Calculated properties

CdCl2-type cadmium dibromide, freestanding sheet, number of layers: 3 | PBEsol+D3 | EA: 4.40 eV
Al4CoRu3 (space group I4/mmm), (100) slab, slab thickness = 6.2 Å | DFT-PBEsol | work function: 4.84 eV
chalcopyrite silver gallium disulfide (space group I-42d), N_S, on 1 of 16 sublattice sites | DFT (LDA) (remark: doubtful) | M_tot per cell: 0.000 Bohr magnetons | largest local magnetic moment (spin contribution): 0.000 Bohr magnetons
YNi2Zn4 (space group I4/mmm) | r2SCAN+rVV10 | computed bandgap: 0.00 eV
Ti8CN4 (space group R-3m), neutral V_Ti (4-fold site), vs. pure elements, 26 atoms/cell | r2SCAN-L (remark: doubtful: it includes the strain energy of another functional's geometry) | energy of formation: 3.91 eV
CuSiO3 (space group Pmma), Cr substituting for Si, 1 in 8 | DFT-HSE06 (remark: not the ground state) | computed largest eigenvalue gap in the neighborhood of the Fermi level: 2.798 eV | computed gap between the highest occupied and lowest unoccupied levels: 2.798 eV | M_tot per cell: 10 Bohr magnetons | largest local magnetic moment (spin contribution): 1.684 Bohr magnetons [observed: undoped CuSiO3 (dehydrated dioptase, R-3): band gap 3.52 eV (powder, 300 K, UV-VIS reflectance)]
BaPbTa15O32 (space group R3) | LAK (remark: doubtful: it includes the strain energy of another functional's geometry) | ΔHf: -3.01 eV per atom
Al6PSb5 (space group Pmm2) | DFT-r2SCAN | electron band mass: 0.27 m_0
Co3Fe2 (space group R-3m), (0001) slab, slab thickness = 10.1 Å | DFT-r2SCAN (remark: not the ground state; doubtful: it includes the strain energy of another functional's geometry) | γ_surf: 2.50 J/m2
Mo8V3 (space group C2/m), (100) slab, slab thickness = 4.7 Å | r2SCAN+SOC | γ_surf: 3.22 J/m2
Cd3HgSe2Te2 (space group Cmm2), Sb substituting for Te, 1 in 8 | DFT-HSE06 (remark: doubtful) | substitutional energy: 1.96 eV
niobium hemicarbide (space group P-3m1), Mg_Nb, on 1 of 18 sublattice sites | r2SCAN+SOC (remark: doubtful: it includes the strain energy of another functional's geometry) | substitutional energy: 1.83 eV